First-principles data

When C₁₆H₁₈Br₂N₂NiO₂S₄ in #2 is calculated with r²SCAN+rVV10, the volume is 12 Å³ per atom. As measured, C16H18Br2N2NiO2S4 (P-1) has a volume of 12.59 Å³/atom (293 K, diffraction).

When CaIrCu in Imma is calculated with r²SCAN, the electrons per atom (filled shells, Ir 5d) is 8.4, the band centre from the Fermi level (filled shells, Ir 5d) is -2.74 eV, the electrons per atom (filled shells, Cu 3d) is 9.8 and the band centre from the Fermi level (filled shells, Cu 3d) is -3.18 eV.

When manganese disilicide in #123 is calculated with r²SCAN, the states at the Fermi level is 0.35 per eV per atom.

We ran HSE on ZrHSI in #160 and found that its computed band gap is 2.6 eV.

We ran r²SCAN on B1 scandium phosphide and found that its interband ε2 (0.5 eV) is 2.3, its interband ε2 (0.75 eV) is 0.43, its interband ε2 (1 eV) is 4.0, its interband ε2 (1.25 eV) is 16, its interband ε2 (1.5 eV) is 16 and its interband ε2 (2 eV) is 14.

When C₉H₁₂N₈ in #2 is calculated with r²SCAN+rVV10, the electron density of states mass is 5.6 m_e, the effective density of conduction states at 300 K is 3.3e+20 per cm³, the distance to the next conduction band is 0.05 eV, the hole mass is 20 m_e, the hole density of states mass is 13 m_e and the effective density of valence states at 300 K is 1.2e+21 per cm³.

We ran r²SCAN on AuCuTe₂Se₂ in #13 and found that its electrons per atom (filled shells, Cu 3d) is 9.7, its band centre from the Fermi level (filled shells, Cu 3d) is -2.48 eV, its electrons per atom (filled shells, Au 5d) is 9.5, its band centre from the Fermi level (filled shells, Au 5d) is -4.86 eV, its electrons per atom (filled shells, Te 5s) is 1.9 and its band centre from the Fermi level (filled shells, Te 5s) is -11.43 eV.

We ran r²SCAN on beta-AlLuB₄ and found that its volume is 10 Å³ per atom. Experimentally, AlLuB4 (Cmmm) has a volume of 9.88 Å³/atom (298 K, diffraction).

We ran r²SCAN+rVV10 on Pt2RhTe6 in P-31m and found that its colour CIELAB (L*) is 82, its colour CIELAB (a*) is -1, its colour CIELAB (b*) is -1 and its colour CIELAB (C*) is 1.

We ran r²SCAN on Cs3Na2ScF9 in P-3m1 and found that its computed band gap is 0.0 eV.

We ran HSE on PdPt3Te8 in C2/m and found that its computed band gap with spin-orbit coupling is 0.00 eV.

When Mg6Pd2Ga in Immm is calculated with r²SCAN, the states at the Fermi level per eV per atom of its element (Pd 4d) is 0.11, the states at the Fermi level per eV per atom of its element (Ga 4s) is 0.050 and the states at the Fermi level per eV per atom of its element (Ga 4p) is 0.49.

When La₆PSe₅ in #12 is calculated with r²SCAN+rVV10, the permittivity at 633 nm (ε1) is 0.25 and the permittivity at 633 nm (ε2) is 1.9.

When Ir₂DyB₂ in #70 is calculated with r²SCAN, the interband ε2 (3 eV) is 13 and the interband ε2 (5 eV) is 8.3.

We ran r²SCAN+U on CoNiMgF₆ in #163 and found that its mean spins with what they induce (Ni) is 2 μB and its mean spins with what they induce (Co) is 3 μB.

We ran r²SCAN on BaAc2ZnO5 in I4/mcm and found that its field gradient Vzz (Ba) is -5.58 ×10²¹ V/m², its field gradient's asymmetry (Ba) is 0.00, its quadrupole coupling size (Ba) is 31.8 MHz, its highest NQR line (Ba) is 15.9 MHz, its field gradient Vzz (Zn) is -4.71 ×10²¹ V/m² and its field gradient's asymmetry (Zn) is 0.00.